Computed values

compound	space group	case	theory	remark	result	experimental value
RbCu2TaTe4	Ama2	-	hybrid DFT (HSE06)	-	computed smallest direct gap 1.79 eV; computed band gap with SOC 1.71 eV	-
quartz-type aluminum orthoarsenate	-	-	r2SCAN+rVV10	-	mean atomic volume 13.3 Å^3/atom	volume 13.61 Å³/atom (173 K, diffraction)
SrCuGe	P63/mmc	(10-12) slab	PET-MAD, on structures that it relaxed and DFT didn't	on (10−12), nearest to Ge and Sr	NH3 dissociation barrier starting from the gas-phase molecule, with energies and relaxed structures from a machine-learned interatomic potential 0.37 eV; MLIP activation barrier Ea for dissociation of adsorbed NH3 at MLIP-optimized geometries 1.04 eV; ETS for NH3 dissociation (relaxed and evaluated with an ML potential) 0.37 eV	-
Ti3N	R-3c	-	DFT (r2SCAN)	-	K0 167 GPa	-